Computed values

Fe₅Mn₃Sc₄ (No. 194); DFT (PBE); net moment: 0.6 μB per atom
As₂Ba₂Mn₃O₂ (No. 119); revPBE; net moment: 0.5 μB per atom
FeMo₂O₁₈V₆ (No. 5); PBE+U; net moment: 0.4 μB per atom
CrLiNa₃O₄ (No. 2); PBE+U; net moment: 0.2 μB per atom
Ru4Co (R-3m); DFT (PBE); net moment: 0.3 μB per atom
Mn3Zn (I4/mmm); DFT (PBE); net moment: 0.5 μB per atom
GaNiPtRe (No. 216); DFT (PBEsol) (remark: not the ground state); net moment: 0.0 μB per atom
eta-CFe₂, FM ordering; DFT (PBEsol); net moment: 1.0 μB per atom [experiment: CFe2 (ε): saturation moment per atom = 1.15 μB]
CuNi (No. 221); RPBE; net moment: 0.1 μB per atom
AsFeGaMn (No. 4), +0.75% equibiaxial strain in (010); DFT (LDA); net moment: 0.8 μB per atom
AgCo₇O₈ (No. 166); DFT (PBE); net moment: 0.0 μB per atom
Fe₃O₁₂Sr₄W (No. 123); MS2; net moment: 0.2 μB per atom
GaMo₄Se₈ (No. 216); DFT (LDA) (remark: doubtful: the smearing may have much effect on the result); net moment: 0.0 μB per atom
PrBi2O4I (P4/mmm); PBE+U; net moment: 0.2 μB per atom
B₄CoFe₇ (No. 38), pressurized to 2.5 GPa; optB86b-vdW; net moment: 1.1 μB per atom
FeNiO₂ (No. 156); DFT (PBE) (remark: doubtful); net moment: 1.3 μB per atom
MnTe (No. 194), +3% equibiaxial strain in (112̄0); DFT (PBE); net moment: 0.0 μB per atom
O₂PbSV (No. 123), pressurized to 6 GPa; BLYP; net moment: 0.2 μB per atom
TiAl3-type Pt₃V, -3% [110] uniaxial strain, lateral dimensions fixed; DFT (PBEsol); net moment: 0.1 μB per atom [experiment: unstrained Pt3V (I4/mmm): saturation moment per atom = 0.025 μB (4.2 K, high-field magnetization to 150 kOe)]
CoO₂Zn (No. 156), FM ordering; DFT (r2SCAN); net moment: 0.8 μB per atom
MnFeAs (P-62m), +3% biaxial strain in the (10-10) plane; DFT (PBE); net moment: 1.5 μB per atom
RuPtMn2 (F-43m), on the lattice of FePtMn2; WC (remark: doubtful); net moment: 1.1 μB per atom
MoTe₄Ti (No. 123), +0.75% equibiaxial strain in (001); vdW-DF-cx; net moment: 0.4 μB per atom
LaNiO₆Sb₂ (No. 146), pressurized to 7.5 GPa; DFT (PBEsol); net moment: 0.2 μB per atom
AgVO2 (P41212); DFT (r2SCAN); net moment: 0.5 μB per atom
CoCu (No. 187), -1.6% equibiaxial strain in (101̄0); vdW-DF; net moment: 0.8 μB per atom
Fe₂Ni₂Pt₃Rh (No. 65); DFT (PBEsol); net moment: 1.2 μB per atom
LiScFe2O4 (P4/mmm); DFT (PBE); net moment: 0.7 μB per atom
VSn2S5Se (P3m1); DFT (LDA); net moment: 0.1 μB per atom
FeO₄Sb (No. 22), +0.8% equibiaxial strain in (100); PBE+U; net moment: 0.0 μB per atom
B₂Mn (No. 191), +1.6% biaxial strain in (0001), no Poisson relaxation; DFT (LDA); net moment: 0.0 μB per atom [experiment: unstrained B2Mn (P6/mmm): saturation moment per atom = 0.19 μB (per Mn atom, corrected for Mn3B4 impurity)]
F₆InNaNi (No. 150); PBE+U; net moment: 0.2 μB per atom